{"formula": "tetragonal Pt2NiZn", "sg": "No. 139", "case": "in the ferromagnetic phase", "xc": "r²SCAN", "theoretical band-gap energy [eV]": 0.00}
{"formula": "tetragonal Ir3Pd5", "sg": "No. 123", "xc": "r²SCAN", "theoretical band-gap energy [eV]": 0.00}
{"formula": "orthorhombic MoP2", "sg": "No. 36", "experiment": "band gap = 0 eV (orthorhombic Cmc21, metallic, no gap)", "xc": "HSE", "theoretical band-gap energy [eV]": 0.00}
{"formula": "orthorhombic TiWCo5Pt", "sg": "No. 25", "xc": "LDA", "theoretical band-gap energy [eV]": 0.00}
{"formula": "orthorhombic Ti3WO8", "sg": "No. 71", "xc": "GGA-PBEsol", "theoretical band-gap energy [eV]": 0.00}
{"formula": "BiAs7S12", "sg": "Pm", "case": "+1.6% biaxial strain in the (010) plane, other dimensions held", "xc": "B3PW91", "theoretical band-gap energy [eV]": 2.05}
{"formula": "6R-TaSe2", "case": "at 1.5 GPa", "experiment": "TaSe2 (P63/mmc) at ambient pressure: band gap = 0 eV (a metal, no gap)", "xc": "OFR2", "theoretical band-gap energy [eV]": 0.00}
{"formula": "monoclinic TlGeTe3", "sg": "No. 11", "xc": "HSE", "theoretical band-gap energy [eV]": 0.00}
{"formula": "triclinic Cd3Hg5O8", "sg": "No. 1", "case": "at 8 GPa", "xc": "HSE06+D3(BJ)", "theoretical band-gap energy [eV]": 1.53}
{"formula": "orthorhombic Pt3Au", "sg": "No. 65", "xc": "HSE", "theoretical band-gap energy [eV]": 0.00}
{"formula": "PdAlF6", "sg": "C2/m", "xc": "r2SCAN+rVV10", "theoretical band-gap energy [eV]": 0.00}
{"formula": "tetragonal Na2LiPSe4", "sg": "No. 82", "xc": "r²SCAN", "theoretical band-gap energy [eV]": 1.79}